Simulation summary

LaCrGe3 (P63/mmc), spins ferromagnetic / LDA (remark: doubtful: it includes the strain energy of another functional's geometry) / E_form: -0.5 eV per atom
Hg4SnSe4Te (R3m) / PET-OMat-S (machine-learned potential) / wavenumber of the lowest-lying optical phonon at the Brillouin zone centre (negative if imaginary): -61.44 1/cm
antiperovskite Ti3TlN / GGA-PBE / Voigt–Reuss–Hill shear modulus: 36.87 GPa / isotropic Young's modulus in the Voigt–Reuss–Hill (VRH) scheme: 102.3 GPa / elastic constant C11: 185.2 GPa / elastic constant C12: 135.9 GPa / elastic constant C44: 48.29 GPa / Poisson's ratio ν_H in the Hill approximation: 0.388
Mg2SO (P4/mmm), +1% biaxial strain in the (001) plane / GGA-PBEsol / mean atomic volume: 14 Å^3/atom
PbZrO3 (P4mm) / GW (G₀W₀@PBE) / calculated E_g^dir: 3.276 eV
GaS (P63mc) / r2SCAN+D3(BJ)-ATM / CBM effective mass: 0.52 mₑ
Pb2SSe (P4mm) / HSE06@PBE / calculated band-gap energy: 0.7 eV [measured: PbS0.5Se0.5 (alloy, Fm-3m): band gap 0.33 eV (300 K)]
AgScSb2O7 (I-4m2), at 2.5 GPa / GGA-PBEsol / mean atomic volume: 14 Å^3/atom
Na2Se (P63/mmc) / GW (G₀W₀@PBE) / calculated E_g^dir: 2.267 eV
HfSi3O8 (C2/m) / HSE06@PBE / calculated band-gap energy: 5.4 eV
TiBi2S6 (Fdd2), +1.5% biaxial strain in the (001) plane / GGA-PBE / calculated band-gap energy: 1.1 eV
MgCl2 (Cmcm) / LDA (remark: doubtful: it includes the strain energy of another functional's geometry) / energy difference ΔE with respect to the octahedral 1T phase: 230.7 meV/atom
Ru2PS2Br (P21) / LDA / mean atomic volume: 15 Å^3/atom
Y2NAs (P3m1) / PET-OMat-S (machine-learned potential) / E_form: -1.1 eV per atom
HfWTi2O8 (C222), +3% biaxial strain in the (001) plane / GGA-PBEsol / longest Ti–neighbour distance in the first coordination sphere: 2.041 Å / lattice strain perpendicular to the (001) planes: -3.756 %
La2Si2O7 (P21/m) / r²SCAN (remark: doubtful: two programs disagree under PBEsol) / CBM effective mass: 0.89 mₑ
ScNbO4 (I-4m2) / MACE-MPA-0 (machine-learned potential) / mean atomic volume: 14 Å^3/atom
SnGeSiO6 (P2) / rigid-ion Morse (force field) / wavenumber of the lowest-lying optical phonon at the Brillouin zone centre (negative if imaginary): -38.49 1/cm
Hf3VWC5 (R3m) / GGA-PBEsol / E_form: -0.7 eV per atom
fcc Ir (Fm-3m), at 10 GPa / GFN1-xTB (tight binding) / mean atomic volume: 15 Å^3/atom [measured: Ir (Fm-3m) at ambient pressure: volume 14.15 Å³/atom (diffraction)]
ZrSiC2 (R3m), on the lattice of TiSiC2 / PBE0 / calculated band-gap energy: 2.3 eV
NaZnGa8 (C2/m) / LDA (remark: doubtful: it includes the strain energy of another functional's geometry) / E_form: 0.0 eV per atom
Ti2AgZn (P4/mmm) / MACE-MPA-0 (machine-learned potential) (remark: without LO-TO splitting) / top zone-centre optical mode: 232 1/cm
Ga4Se3S (P3m1), -4.5% biaxial strain in the (0001) plane / r2SCAN+D3(BJ) / CBM effective mass: 0.54 mₑ
MnCo3PtNi3 (P-4m2) / vdW-DF-cx / E_form: 0.0 eV per atom
Heusler FeCo2Ge / r²SCAN (remark: doubtful) / density of states within about 0.2 eV of the Fermi energy: 0.154 states/eV per atom / spin polarization P close to the Fermi level: 92.91 %
TaVCN (P31m), +1.5% uniaxial strain along [11-20] / RPBE / density of states within about 0.4 eV of the Fermi energy: 0.627 states/eV per atom
Ge3SSe2 (Immm) / GGA-PBEsol / wavenumber of the lowest-lying optical phonon at the Brillouin zone centre (negative if imaginary): -100.5 1/cm
Sr2PbNbO6 (P4mm) / GGA-PBEsol / density of states within about 0.2 eV of the Fermi energy: 0.125 states/eV per atom
ZnO (P42/mnm) / RPBE / E_form: -1.3 eV per atom [measured: ZnO (wurtzite, P63mc): formation enthalpy -83.17 kcal/mol]
ZrCrN2 (P-6m2) / SevenNet-0 (machine-learned potential) (remark: without LO-TO splitting) / top zone-centre optical mode: 487 1/cm
RuPbGeTaO6 (F-43m) / LAK (remark: doubtful: it includes the strain energy of another functional's geometry) / E_form: -1.7 eV per atom